DFT results

* Ga₂AlN₂P (Cm), Sn_{P} center (site 1 of 2), 1 in every 6 substituted: PBE (remark: doubtful) net spin moment of the cell 0.416 μB, largest spin moment on one atom 0.080 μB
* Zr-Ti compound ZrTi (P3̄m1): EAM (force field) volume 20.6 Å³ per atom
* Si₃CGe₂ (P3m1), (112̄0) surface, 7.3 Å slab: LDA (remark: doubtful: it includes the strain energy of another functional's geometry) surface energy 0.81 J/m²
* B2 PtAl (Pm-3m): PBEsol density of states within about 0.2 eV of the Fermi level 0.335 states/eV per atom
* barium metaantimonate (P3̄1m), (112̄0) surface, 5.4 Å slab: r2SCAN calculated smallest direct gap 3.267 eV
* hcp Mn (P63/mmc), (0001) surface, 8.0 Å film: PBE (remark: doubtful) work function 5.01 eV [experiment: Mn (I-43m): work function 3.83 eV (recommended value)]
* Ca4Ti2SiGeO12 (I4/mmm): PW91 (remark: doubtful: it includes the strain energy of another functional's geometry) energy of mixing from Ca2TiSiO6 and Ca2TiGeO6 in the P4/mmm structure -1.905 meV/atom
* barium silver oxide BaAg₂O₂ (I4₁/amd), V_{Ag}× center, 30-site supercell, all Δμ = 0 relative to the elemental phases: r2SCAN+rVV10 defect formation energy 1.45 eV
* Heusler TiCo2Mn (Fm-3m), (110) surface, 4.1 Å film: PBE (remark: doubtful) calculated band gap 0.00 eV
* InGaPSb (R3m): PBEsol volume 27.1 Å³ per atom
* tetragonal WSi2 (I4/mmm), (001) surface, 7.9 Å film: PBE work function 4.54 eV [experiment: WSi2 (I4/mmm): work function 4.62 eV]
* α-Cs3Sb2Cl9 (P321), Bi substituting for Sb, 1 in 4: PBEsol substitution energy -0.36 eV
* gallia, (0001) thin film, roughly 9 Å in thickness, outermost Ga sites occupied by Al: PBEsol ionization potential 6.90 eV
* Mo₄S₃Se₄Te (Pm), V_{Mo}× center (next to 3 S, 1 Se and 2 Te), 24-site supercell, all Δμ = 0 relative to the elemental phases: PBE+D3(BJ) defect formation energy 4.57 eV
* monoclinic GaAlO₃, (001) surface, 11.0 Å slab: LDA ionization potential 7.10 eV
* germanium(II) oxide (P4/nmm): r2SCAN+rVV10 lattice constant a 3.554 Å, lattice constant c 4.305 Å
* tetrapalladium sulfide (P4̄2₁c), Pd_{S}× center, 40-atom supercell, Pd-rich conditions: PBEsol defect formation energy 2.10 eV
* Sc3InN4 (Pmmm): MACE-MPA-0+D3(BJ) (machine-learned potential) energy of formation -1.54 eV per atom
* B1 cadmium(II) oxide, Cr_{Cd} center, doped with 12.5% chromium: PBEsol (remark: doubtful: the moment doesn't fit the electron count, so bands are partly filled on this k-mesh) net spin moment of the cell 3.568 μB, largest spin moment on one atom 2.870 μB
* β-molybdenum monoboride (Cmcm), V_{B}× center, 28-atom supercell, Mo-rich conditions: LDA (remark: doubtful: it includes the strain energy of another functional's geometry) defect formation energy 0.21 eV
* yttrium aluminum nitride YAl₂N₃ (Cmc2₁), (110) surface, 10.0 Å slab: HSE06@PBE calculated band gap 3.07 eV
* BaSrPt2As2 (P-3m1), Ca substituting for Ba, 1 in 4: PET-OMat-S (machine-learned potential) substitution energy 0.18 eV
* Al3Ag (Pm-3m), (111) surface, 14.1 Å film: RPBE (remark: doubtful) density of states within about 0.2 eV of the Fermi level 0.430 states/eV per atom
* alpha-MgCl2 (R-3m), Se substituting for Cl, under +2% of biaxial strain in the (0001) plane, 12.5% Se: r2SCAN+D3(BJ) net spin moment of the cell 1 μB, largest spin moment on one atom 0.351 μB
* A15 V3Si (Pm-3n), neutral Si-on-V antisite, 32-atom cell: r2SCAN+rVV10 density of states within about 0.4 eV of the Fermi level 0.977 states/eV per atom
* GeSi3 (C2), neutral Si vacancy (next to 4 Si), 24-atom cell, Si-rich: PBEsol defect formation energy 2.82 eV
* iron nickel boride FeNiB₂ (Pmc2₁): PBEsol energy of formation -0.40 eV per atom
* In₃GaSe₃S (P3m1), Se_{S}× center, cell size N_atoms = 32: HSE06@PBE calculated widest gap near the Fermi level 1.027 eV, calculated gap between filled and empty levels 1.027 eV
* CoNiSi2 (Pmc21), (010) surface, 17.5 Å film: PBE density of states within about 0.2 eV of the Fermi level 0.436 states/eV per atom
* ZnTiSb2 (R3m), sheet, 1 layer: optB88-vdW (remark: doubtful: it includes the strain energy of another functional's geometry) energy of formation 0.06 eV per atom
* Sn₂Ge₄Se₃Te₃ (Cm): rev-vdW-DF2 calculated smallest direct gap 0.261 eV
* YMn6Sn6 (P6/mmm): PBEsol density of states within about 0.4 eV of the Fermi level 0.594 states/eV per atom, spin polarisation near the Fermi level -14.89 %, largest spin moment on one atom 2.266 μB [experiment: ordered moment 2.26 μB (single crystal, for Mn, 3 K, saturation magnetization per Mn)]